{"formula": "Ca6PtAg", "sg": "Amm2", "case": "+2.25% uniaxial strain along [010], other dimensions held", "xc": "DFT (PBEsol)", "mean density of states in a window of roughly ±0.2 eV centred on EF [states/eV per atom]": 0.761, "strain energy [meV/atom]": 2.076, "tension-positive uniaxial stress [GPa]": 0.974}
{"formula": "triclinic Na3InI2Cl4", "sg": "P-1", "xc": "r2SCAN meta-GGA", "minimum optical phonon frequency ω_min at the Γ point (imaginary modes negative) [cm⁻¹]": 42.26}
{"formula": "tetragonal In2Ga2AsSb3", "sg": "P-4m2", "xc": "HSE06 hybrid DFT", "ΔEf [eV atom⁻¹]": -0.26}
{"formula": "hexagonal Zr3MoC2N2", "sg": "P-6m2", "xc": "DFT-LDA", "ΔEf [eV atom⁻¹]": -1.30}
{"formula": "tetragonal Ti2CuPd5", "sg": "I4/mmm", "case": "(001) plane strained biaxially by -2.4%", "xc": "HSEsol", "magnetization M [μB/atom]": 0.16}
{"formula": "orthorhombic K2PtS2", "sg": "Cmc21", "xc": "r2SCAN-L", "atomic volume [A^3/atom]": 24.9, "measured": "K2PtS2 (Immm): volume 23.82 Å³/atom (diffraction)"}
{"formula": "trigonal Ge3C", "sg": "P3m1", "xc": "GFN1-xTB (tight binding)", "atomic volume [A^3/atom]": 19.4}
{"formula": "NiAs-type TiSe", "sg": "P63/mmc", "case": "(11-20) plane strained biaxially by +1%", "xc": "PET-MAD-S 1.6 (machine-learned potential)", "strain energy [meV/atom]": 2.461, "average in-plane normal stress (+ tensile, − compressive) [GPa]": 2.272}
{"formula": "rhombohedral La2CoSn", "sg": "R3m", "case": "under biaxial strain of +1.6% in the (11-20) plane, other dimensions fixed", "xc": "DFT-LDA", "mean density of states in a window of roughly ±0.2 eV centred on EF [states/eV per atom]": 0.945, "average band velocity magnitude at EF [10⁵ m/s]": 2.314, "strain energy [meV/atom]": 3.669, "average in-plane normal stress (+ tensile, − compressive) [GPa]": 1.328}
{"formula": "Ca4SeTe3", "sg": "Cmmm", "case": "+3% uniaxial strain along [010], other dimensions held", "xc": "DFT-LDA", "calculated electronic band gap [eV]": 1.46}
{"formula": "rhombohedral PtSe", "sg": "R3m", "case": "(0001) plane strained biaxially by +3%", "xc": "MS-B86bl", "mean density of states in a window of roughly ±0.2 eV centred on EF [states/eV per atom]": 0.495}
{"formula": "2H delafossite CuAlO2", "case": "(11-20) plane strained biaxially by -1.2%", "xc": "r2SCANh", "calculated smallest direct gap [eV]": 3.655}
{"formula": "Y2NiAuC", "sg": "P4/mmm", "xc": "DFT (PBEsol)", "mean density of states in a window of roughly ±0.2 eV centred on EF [states/eV per atom]": 0.646, "Voigt–Reuss–Hill shear modulus [GPa]": 53.84, "Young's modulus E in the Hill approximation [GPa]": 140.6, "single-crystal elastic constant C11 [GPa]": 213.4, "single-crystal elastic constant C12 [GPa]": 50.70, "single-crystal elastic constant C13 [GPa]": 69.31}
{"formula": "hexagonal NbRu3", "sg": "P63/mmc", "case": "lattice parameters set to VRu3 values", "xc": "DFT (PBEsol)", "remark": "without LO-TO splitting", "top zone-centre optical mode [cm⁻¹]": 268}
{"formula": "hexagonal Sr3ZnAl3Si2", "sg": "P-62m", "xc": "rev-vdW-DF2", "remark": "doubtful", "mean density of states in a window of roughly ±0.2 eV centred on EF [states/eV per atom]": 0.415}
{"formula": "Ca2RhCuGa", "sg": "Imm2", "xc": "HISS", "remark": "without LO-TO splitting", "top zone-centre optical mode [cm⁻¹]": 236}
{"formula": "monoclinic Sn2Si3Ge3", "sg": "Pm", "xc": "SevenNet-0 (machine-learned potential)", "atomic volume [A^3/atom]": 25.0}
{"formula": "rhombohedral Ba3Bi2Se6", "sg": "R-3m", "case": "lattice parameters set to Sr3Bi2Se6 values", "xc": "r2SCAN+rVV10", "mean nearest-neighbour (NN) spacing [Å]": 3.037, "average distance from the Ba site to its 6 nearest neighbors [Å]": 3.163}
{"formula": "orthorhombic SrMgInAl2", "sg": "Imm2", "xc": "DFT-LDA", "ΔEf [eV atom⁻¹]": -0.28}
{"formula": "tetragonal In2SSe2", "sg": "I41md", "xc": "r2SCAN meta-GGA", "remark": "doubtful", "lattice thermal conductivity in the c direction at room temperature [W/m·K]": 1.458}
{"formula": "monoclinic Ba2SrMg2As4", "sg": "C2/m", "xc": "PET-OMat-S (machine-learned potential)", "ΔEf [eV atom⁻¹]": -0.98}
{"formula": "hexagonal Mo2GaC", "sg": "P-6m2", "xc": "r2SCAN meta-GGA", "atomic volume [A^3/atom]": 13.0}
{"formula": "trigonal CsNaMg2Sb2", "sg": "P-3m1", "xc": "r2SCAN meta-GGA", "calculated smallest direct gap [eV]": 1.827}
{"formula": "Zr2AuZn", "sg": "Pmmm", "xc": "PET-OMat-S (machine-learned potential)", "minimum optical phonon frequency ω_min at the Γ point (imaginary modes negative) [cm⁻¹]": 93.27}